Computed values

ZrBrCl in #129, at the lattice parameters of TiBrCl; PBEsol; density of states within about 0.2 eV of the Fermi energy 1.518 states/eV per atom
GeSb₂Te₄ (GST124) in #166; LAK; density of states within about 0.2 eV of the Fermi energy 0.267 states/eV per atom
TaWN₂ in #25, (100) biaxial strain, ε = +1.5%; rev-vdW-DF2; density of states within about 0.2 eV of the Fermi energy 0.410 states/eV per atom; Fermi-surface average of vF 4.867 10⁵ m/s; total energy per atom referenced to zero strain 10.71 meV per atom; mean in-plane normal stress in the tension-positive convention 10.43 GPa
Sc2AgTiN4 in P-6m2, -0.5% biaxial strain in the (0001) plane; PBEsol; density of states within about 0.2 eV of the Fermi energy 0.183 states/eV per atom; total energy per atom referenced to zero strain 0.709 meV per atom; mean in-plane normal stress in the tension-positive convention -1.687 GPa
TiNbRuAl in #216, under 7.5 GPa; PBEsol; density of states within about 0.2 eV of the Fermi energy 1.193 states/eV per atom; Fermi-surface average of vF 2.631 10⁵ m/s
CaLa₂CrO₆ in #148; LAK; density of states within about 0.2 eV of the Fermi energy 0.513 states/eV per atom; spin polarisation in the vicinity of the Fermi level 100 %; maximum local spin moment 2.088 μ_B
Fe₂Co₂Ni in #160; PBEsol (remark: doubtful); density of states within about 0.2 eV of the Fermi energy 1.084 states/eV per atom
MoTi₂NbN₄ in #10, at the lattice parameters of ZrTi₂NbN₄; PBEsol; density of states within about 0.2 eV of the Fermi energy 0.501 states/eV per atom
W₃Mo in #166, (0001) biaxial strain, ε = +2%; PBE; density of states within about 0.2 eV of the Fermi energy 0.507 states/eV per atom; Fermi-surface average of vF 7.424 10⁵ m/s; total energy per atom referenced to zero strain 19.79 meV per atom; mean in-plane normal stress in the tension-positive convention 9.697 GPa
Ca₂MnFeSi₂ in #115, sheared by +4.5% between the [001] and [100] axes; PBEsol; density of states within about 0.2 eV of the Fermi energy 0.652 states/eV per atom; spin polarisation in the vicinity of the Fermi level -12.72 %; maximum local spin moment 2.061 μ_B; total energy per atom referenced to zero strain 5.209 meV per atom; shear stress component 1.938 GPa
B1 hafnium carbide; r2SCAN; density of states within about 0.2 eV of the Fermi energy 0.118 states/eV per atom; Voigt–Reuss–Hill shear modulus 198.7 GPa; modulus of elasticity (Hill average) 472.6 GPa; C11 536.4 GPa; C12 111.9 GPa; C44 190.1 GPa [lab value: shear modulus 182 GPa (NaCl type, 298 K, sample density 11.94 g/cm3, not fully dense), Young's modulus 414 GPa, C11 500 GPa, C12 114 GPa (B1 NaCl, 298 K), C44 180 GPa]
TaIrCoAl in #99; r2SCAN; density of states within about 0.2 eV of the Fermi energy 0.573 states/eV per atom; Fermi-surface average of vF 4.722 10⁵ m/s